First-principles data

trigonal Bi4As2Se3 [P-3m1], -2% [1-100] uniaxial strain | HSE06+D3 | lattice parameter along the a axis 4.098 Å | unit-cell edge length c 16.91 Å | ρ_calc 8.151 g/cm^3 | mean nearest-neighbour (NN) spacing 2.850 Å | shortest Se nearest-neighbour distance 2.807 Å | longest Se bond length in the first coordination shell 3.073 Å
orthorhombic zirconium molybdate [Pmn2_1] | r2SCAN+SOC | volume 18.1 Å3/atom [expt.: volume 17.87 Å³/atom (diffraction)]
orthorhombic RuNiGaSi [Pmmm] | DFT (r2SCAN) | electronic DOS in a window of about ±0.2 eV centered on the Fermi energy 0.498 states/eV per atom | Fermi velocity averaged over the Fermi surface 4.235 10⁵ m/s | direction-averaged ω_p 5.225 eV | ρ × λ (directional average) 9.908 10⁻¹⁶ Ω m²
SrSc2HfO6 [P-3m1] | DFT-LDA | effective mass of electrons 1.03 m0
monoclinic Pb7Se2Te5 [C2/m] | hybrid DFT (HSE06) | theoretical band gap 0.96 eV
cubic WMoIrAl [F-43m] | DFT (PBEsol) | electronic DOS in a window of about ±0.2 eV centered on the Fermi energy 0.321 states/eV per atom | Fermi velocity averaged over the Fermi surface 3.698 10⁵ m/s | modulus of rigidity (Hill average) 116.3 GPa | Hill-averaged Young's modulus 305.6 GPa | C11 419.4 GPa | C12 199.6 GPa
tetragonal Ag3CuCl4 [I-42m], (100) in-plane biaxial strain of +1.2% | DFT (PBEsol) | theoretical E_g^dir 0.420 eV
trigonal Zr4Si2CN [P-3m1], -2.25% biaxial strain in (0001), no Poisson relaxation | MACE-MPA-0 (machine-learned potential) (remark: without LO-TO splitting) | highest phonon wavenumber at q = 0 (without LO–TO splitting) 479 1/cm
monoclinic CSi2 [P2/m] | PET-MAD-S 1.6 (machine-learned potential) | volume 12.8 Å3/atom
tetragonal Sc2ZrInN [P4/mmm] | DFT (PBEsol) | volume 17.4 Å3/atom
Mg4Rh3Ni [R-3m] | LDA+SOC | theoretical band gap 0.00 eV
trigonal Sc2InGaO6 [P-3m1], -3% [0001] uniaxial strain | DFT (PBEsol) (remark: without LO-TO splitting) | highest phonon wavenumber at q = 0 (without LO–TO splitting) 673 1/cm
rhombohedral K2RbScI6 [R3], lattice parameters set to K2RbYI6 values | DFT (r2SCAN) (remark: without LO-TO splitting) | highest phonon wavenumber at q = 0 (without LO–TO splitting) 191 1/cm
BaPt3Ag2 [P6/mmm] | DFT (r2SCAN) | ρ_calc 12.86 g/cm^3 | mean nearest-neighbour (NN) spacing 2.843 Å | lattice parameter along the a axis 5.574 Å | unit-cell edge length c 4.504 Å | mean distance d_avg of the 6 nearest atoms from the Ag site 2.768 Å
SrOF [C2/m], on the lattice of CaOF | HSE06+BSE | ground-state direct-exciton binding energy 3.338 eV | refractive index at λ = 589 nm from the Bethe–Salpeter equation 1.686
L12 TiIr3, +2% biaxial strain in (001), no Poisson relaxation | SevenNet-0 (machine-learned potential) | energy relative to the unstrained structure 20.26 meV atom⁻¹ | ⟨σ_∥⟩ (tension positive) 10.68 GPa